| Crystal | Symmetry | Case | Functional | Remark | Result | measured |
|---|---|---|---|---|---|---|
| Na2YBiSe4 | P2/m | on the lattice of Na2AcBiSe4 | B3PW91 | - | theoretical minimum direct band gap 2.611 eV | - |
| ordered Ga0.5Al0.5P0.5Sb0.5 | P2221 | - | hybrid DFT (HSE06) | - | atomic volume 24.5 Å^3/atom | - |
| Cu2SiO3 | Cmc21 | -1.6% biaxial strain in the (100) plane | rVV10 | - | lattice parameter along the a axis 9.576 Å; b-axis lattice constant 6.297 Å; lattice parameter c 5.235 Å; ρ 4.275 g/cm³; average nearest-neighbor distance 1.720 Å; shortest Cu–X distance (X in the first shell) 1.882 Å | - |
| alpha-quartz SiO2 | P3221 | +2.25% shear strain between [1-100] and [0001] | PET-OMAD-S (machine-learned potential) | - | frequency of the lowest Γ-point optical mode (negative values denote imaginary frequencies) 120.5 cm^-1 | - |
| BaMnGe | P4/nmm | -3% biaxial strain in the (100) plane | r2SCAN+rVV10 | doubtful: this method may have relaxed the cell to another structure than the given one | atomic volume 29.5 Å^3/atom | unstrained BaMnGe (P4/nmm): volume 26.93 Å³/atom (diffraction) |
| TaLa2NaS3O3 | Pc | - | DFT (r2SCAN) | - | ρ 5.299 g/cm³; average nearest-neighbor distance 2.254 Å; lattice parameter along the a axis 6.149 Å; b-axis lattice constant 7.089 Å; lattice parameter c 10.72 Å; β angle of the conventional unit cell 122.9 deg | - |
| NbRuRhGa | F-43m | - | hybrid DFT (HSE06) | without LO-TO splitting | highest phonon wavenumber at q = 0 (without LO–TO splitting) 193 cm^-1 | - |
| MoSnS2Te2 | P-6m2 | - | r2SCAN+rVV10 | without LO-TO splitting | highest phonon wavenumber at q = 0 (without LO–TO splitting) 359 cm^-1 | - |
| ordered RbAl0.25Ga0.75Si0.5Ge0.5 | Imm2 | +2.4% uniaxial strain along [001] | DFT (r2SCAN) | - | strain energy per atom 5.037 meV per atom; uniaxial stress (+ tensile, − compressive) 2.222 GPa | - |
| AuPtLaAl | R3m | - | DFT-PBEsol | - | E_f -0.89 eV/atom | - |
| Cu3Sn4 | C2/m | +3.38% shear strain between [100] and [010] | hybrid DFT (HSE06) | - | theoretical energy gap 0.00 eV | - |
| Ir3Ti2Sr | P4/mmm | - | DFT (r2SCAN) | without LO-TO splitting | highest phonon wavenumber at q = 0 (without LO–TO splitting) 337 cm^-1 | - |